Calculated properties

* HfO2 [P42/nmc], -2% biaxial strain in the (110) plane: PW91 calculated E$_g$^dir 4.620 eV [experiment: unstrained HfO2 (monoclinic, P21/c): smallest direct gap = 5.61 eV (powder, 300 K, diffuse reflectance)]
* CdZn2SSe2 [P3m1], at 1 GPa: PBE calculated E$_g$^dir 1.281 eV
* GeSc$_2$Te$_4$, freestanding sheet, +2.4% uniaxial strain along the shortest lattice vector, other dimensions fixed: HSE06 calculated E$_g$^dir 1.614 eV
* YPtSb [F$\bar{4}$3m, No. 216]: GW (G0W0@LDA) calculated E$_g$^dir 0.698 eV [experiment: band gap = 0.16 eV (high-temperature resistivity)]
* ordered W$_{0.25}$Mo$_{0.75}$Te$_2$ [Pmm2, No. 25], (010) in-plane biaxial strain of +1.6%, no out-of-plane cell relaxation: HSE06@PBE calculated E$_g$^dir 1.359 eV
* CdH$_2$O$_2$, freestanding sheet: r²SCAN calculated E$_g$^dir 2.890 eV
* ordered RuGe$_{0.75}$Sn$_{0.25}$ [R3, No. 146]: HSE06 (remark: doubtful: the step to a band edge, which was taken from another method's bands, may not hold here) calculated E$_g$^dir 0.482 eV
* TiSiO$_4$ [C2, No. 5]: HSE03 calculated E$_g$^dir 5.211 eV
* Ba$_2$LaNbO$_6$ [Fm$\bar{3}$m, No. 225]: GW (G0W0@PBE) calculated E$_g$^dir 4.369 eV
* B1 SrTe, under biaxial strain of -1.6% in the (001) plane: r²SCAN calculated E$_g$^dir 2.802 eV [experiment: unstrained SrTe (Fm-3m): smallest direct gap = 3.6 eV (optical spectroscopy)]
* ordered Rb$_{0.5}$K$_{0.5}$H [P4/mmm, No. 123]: PBE0 calculated E$_g$^dir 4.573 eV
* SnWO$_5$ [I4mm, No. 107]: HSE06 calculated E$_g$^dir 4.032 eV
* Cd$_2$As$_3$I [C2/c, No. 15]: HSE06@PBE calculated E$_g$^dir 1.640 eV
* BiAlO$_3$ [R32, No. 155], using the InAlO$_3$ cell parameters: PBE calculated E$_g$^dir 1.125 eV
* Mg$_4$H$_7$F [Amm2, No. 38], uniaxial strain ∥ [010]: -1.5%, transverse dimensions constant: PBEsol calculated E$_g$^dir 4.543 eV
* cubic CaTiO$_3$ [Pm$\bar{3}$m, No. 221]: GW (G0W0@PBEsol) calculated E$_g$^dir 3.985 eV [experiment: CaTiO3 (orthorhombic perovskite, Pnma): smallest direct gap = 3.5 eV (Gamma-Gamma, approximate)]
* ZnS [P6$_3$mc, No. 186], initial structure: P63mc, variant 1: HSE06@PBE calculated E$_g$^dir 3.163 eV [experiment: ZnS (zincblende, F-43m): band gap = 3.8 eV (direct)]
* SnC [P6$_3$mc, No. 186], under biaxial strain of +2% in the (0001) plane: GLLB-SC calculated E$_g$^dir 0.929 eV
* Pb$_3$ZrTi$_2$O$_9$ [Cmmm, No. 65]: HSE06 calculated E$_g$^dir 3.320 eV
* PbZrO$_3$ [Amm2, No. 38]: PBE calculated E$_g$^dir 2.921 eV
* LuInTa$_2$O$_8$ [P2, No. 3], under biaxial strain of -1.5% in the (001) plane: rSCAN calculated E$_g$^dir 4.353 eV
* cubic SrTiO3 [Pm-3m], +1.6% biaxial strain in the (001) plane: PBEsol calculated E$_g$^dir 2.126 eV [experiment: unstrained SrTiO3 (Pm-3m): smallest direct gap = 3.85 eV (spectroscopic ellipsometry at room temperature)]
* t-ZrO$_2$, (110) in-plane biaxial strain of +3%, no out-of-plane cell relaxation: GW (G0W0@PBE) calculated E$_g$^dir 5.440 eV [experiment: ZrO2 (tetragonal, P42/nmc): smallest direct gap = 5.87 eV (film, nanostructure, 5 nm layers in Al2O3 nanolaminate, Al2O3 absorption subtracted, optical transmission and reflection)]
* ordered PbS$_{0.5}$Te$_{0.5}$ [P3m1, No. 156]: GW (G0W0@PBE) calculated E$_g$^dir 0.412 eV
* O3-NaCoO2 [R-3m], at 20 GPa: GW (G0W0@PBE) calculated E$_g$^dir 2.221 eV
* TiSiC2 [P3m1], +2.4% biaxial strain in the (0001) plane: LDA calculated E$_g$^dir 1.250 eV
* Janus SnSSe, under biaxial strain of -1.2% in the (0001) plane: PBE+D3(BJ) calculated E$_g$^dir 1.384 eV
* ordered Mg$_{0.5}$Cd$_{0.5}$Te [I$\bar{4}$2d, No. 122]: r2SCANh calculated E$_g$^dir 2.686 eV
* Sr$_2$TiPbO$_6$ [P4/mmm, No. 123]: PBEsol calculated E$_g$^dir 0.795 eV
* ScInAl$_2$N$_4$ [P3m1, No. 156], (10$\bar{1}$0) in-plane biaxial strain of -3%, no out-of-plane cell relaxation: HSE06 calculated E$_g$^dir 2.869 eV
* BaAl$_2$ZrO$_6$ [R32, No. 155]: HSEsol calculated E$_g$^dir 4.505 eV
* K$_2$RbBiCl$_6$ [Fm$\bar{3}$m, No. 225]: HSE06@PBE calculated E$_g$^dir 4.898 eV